Computed values

PtAuSnGe7 (P1) / PET-OMat-S (machine-learned potential) / volume: 19.9 Å3/atom
In5AlAs4P2 (Pmm2) / GGA-PBEsol / volume: 26.3 Å3/atom
BaPbTiSnO6 (Pm) / GGA-PBEsol / volume: 13.6 Å3/atom
TiGe3O8 (P3m1) / rigid-ion Morse (force field) / volume: 21.4 Å3/atom
GeBi2Te4 (R-3m) / vdW-DF-cx / volume: 32.6 Å3/atom; vs experiment: volume = 29.61 Å³/atom (diffraction)
TiGeSi (F222) / GGA-PBE / volume: 15.2 Å3/atom
AlGaSb2 (C222) / SevenNet-0 (machine-learned potential) / volume: 24.0 Å3/atom
PtAuSn8 (C222) / GGA-PBEsol / volume: 24.2 Å3/atom
delta-niobium mononitride / PET-OMat-S (machine-learned potential) / volume: 11.1 Å3/atom; vs experiment: volume = 10.47 Å³/atom (diffraction)
Zn6SeTe5 (C2) / SevenNet-0+D3(BJ) (machine-learned potential) / volume: 27.2 Å3/atom
Sn6Ge8Si5C (Pm) / SevenNet-0 (machine-learned potential) / volume: 24.6 Å3/atom
Ta2VSi6 (C222) / GGA-PBE / volume: 14.2 Å3/atom
HfTiSn2S5Se3 (Pm) / r2SCAN+D3(BJ) / volume: 23.3 Å3/atom
Ga4AlAs2Sb3 (P1) / r²SCAN / volume: 26.3 Å3/atom
Ga2Al4As2PSb3 (Pm) / GGA-PBEsol / volume: 25.3 Å3/atom
Rh2O3(II)-type indium sesquioxide / SevenNet-0 (machine-learned potential) / volume: 12.9 Å3/atom; vs experiment: In2O3 (R-3c): volume = 12.61 Å³/atom (diffraction)
In3GaP4 (P-43m) / GGA-PBEsol / volume: 24.0 Å3/atom
Pb6SeS5 (C2/m) / GGA-PBE / volume: 27.6 Å3/atom
TaNb3As4O20 (Pm) / GGA-PBE / volume: 16.3 Å3/atom
Hf2SnS2Se4 (Cm) / SevenNet-l3i5+D3(BJ) (machine-learned potential) / volume: 23.9 Å3/atom
MnFeGa2F10 (C2/m) / r2SCAN+rVV10 / volume: 12.7 Å3/atom
In4GaSb5 (R3m) / MACE-MPA-0 (machine-learned potential) / volume: 34.9 Å3/atom
Pb4MoWO10 (Cm) / r²SCAN / volume: 17.3 Å3/atom
Ga3PAsSb (Imm2) / PET-OMat-S+D3(BJ) (machine-learned potential) / volume: 23.8 Å3/atom
Ag2CuAl2 (Immm) / GGA-PBE / volume: 15.9 Å3/atom
Cu3TaSe3S (R3m) / GGA-PBEsol / volume: 21.6 Å3/atom
YScGeSiO7 (P1) / GGA-PBEsol / volume: 12.6 Å3/atom
Cs3P2Cl9 (P-3m1) / r²SCAN / volume: 30.1 Å3/atom
PbSiGe2 (P3m1) / optB88-vdW / volume: 27.4 Å3/atom
Pb2SeS (P4/mmm) / rSCAN / volume: 27.9 Å3/atom
Bi2Sb2Se3Te3 (C2/m) / GGA-PBEsol / volume: 30.1 Å3/atom
Ba4SnPbO8 (Cmmm) / r2SCAN+D3(BJ) / volume: 17.0 Å3/atom